How well do first-principles methods describe GaS (R3m)?

Lattice constant c: calculated: r2SCAN+D3(BJ) 23.19 Å; PBE+D3(BJ) 23.02 Å | expt.: 23.38 Å (3-layer polytype, powder, X-ray diffraction)
Lattice constant a: calculated: r2SCAN+D3(BJ) 3.576 Å; PBE+D3(BJ) 3.588 Å | expt.: 3.601 Å (3-layer polytype, powder, X-ray diffraction)